r²SCAN+rVV10 run on Cd4SSeTe2 (space group Pmm2) finished: formation energy per atom = -0.51 eV per atom
PET-OMat-S (machine-learned potential) run on Na9Sn4 (space group Cmcm), +1.5% [010]/[001] shear strain finished: strain energy Es = 0.146 meV atom⁻¹, σ_shear = 0.112 GPa
r2SCAN run on InBPAs (space group R3m), same cell size and shape as GaBPAs finished: mean nearest-neighbor separation = 2.106 Å, mean distance between the indium site and the 4 closest atoms = 2.407 Å
PBE run on purple gold (AuAl2), +0.8% [001] uniaxial strain (remark: without LO-TO splitting) finished: highest-frequency Γ mode without LO–TO splitting = 253 1/cm
r2SCAN run on TiNb4VN6 (space group Pmm2), at 4 GPa finished: lattice parameter along the a axis = 3.039 Å, b-axis length = 4.330 Å, length of lattice vector c = 9.228 Å, ρ = 7.584 g/cc, mean nearest-neighbor separation = 2.131 Å, shortest V–X distance (X in the first shell) = 2.074 Å
PBEsol run on CaZnGeSb2 (space group P-6m2) finished: formation energy per atom = -0.23 eV per atom
LDA run on MnS (space group P63/mmc), at 3 GPa (remark: doubtful) finished: average electron speed at the Fermi level = 1.953 10⁵ m/s
PBE run on CoNi2Si6 (space group P-3m1) finished: formation energy per atom = -0.36 eV per atom
WC run on cubic strontium stannate (space group Pm-3m) finished: Hill shear modulus = 93.70 GPa, E_Hill = 234.3 GPa, elastic constant C11 = 307.8 GPa, elastic constant C12 = 80.52 GPa, elastic constant C44 = 82.34 GPa
PBEsol run on CuAu-I GaAlAs2 finished: theoretical band-gap energy = 0.99 eV
r2SCAN run on LiCuGa2Se4 (space group I-4) finished: theoretical band-gap energy = 1.36 eV
RPBE run on Mn2STe (space group Cm) finished: maximum local spin moment = 4.300 Bohr magnetons
PBE+U run on FeNi4W3O16 (space group C2) finished: maximum local spin moment = 3.350 Bohr magnetons
LDA run on La2ZnZrO6 (space group Fm-3m) finished: theoretical minimum direct band gap = 2.147 eV
PBEsol run on CuAu-ordered InGaSb2, ε_biax = -2% in the (001) plane (remark: without LO-TO splitting) finished: highest-frequency Γ mode without LO–TO splitting = 209 1/cm
GFN1-xTB (tight binding) run on Ga7AlN8 (space group P3m1) finished: volume per atom = 12.9 Å³ per atom
PBE+U run on Ba3Sr2Mn5O14 (space group P-3m1) finished: volume per atom = 14.3 Å³ per atom
PBEsol run on Hf3Ru2CoAs3 (space group Amm2) finished: electronic DOS in a window of about ±0.2 eV centered on the Fermi energy = 0.527 states/eV per atom
PBE+D3(BJ) run on Sn3MoS8 (space group P-6m2) finished: volume per atom = 20.8 Å³ per atom
WC run on Cd2HgSe3 (space group Imm2) finished: bulk modulus K = 58 GPa
HSE06 run on GaInAl2O6 (space group P-3m1) finished: theoretical minimum direct band gap = 4.544 eV
r2SCAN run on GST124, free-standing 2D crystal finished: EA = 4.18 eV
PBE run on InGaAl2S6 (space group R3) finished: hole conductivity effective mass (directional harmonic mean) = 0.655 m_0
PBEsol run on indium (space group I4_1/amd) finished: volume per atom = 26.5 Å³ per atom [measured: In (I4/mmm): volume 26.14 Å³/atom (diffraction)]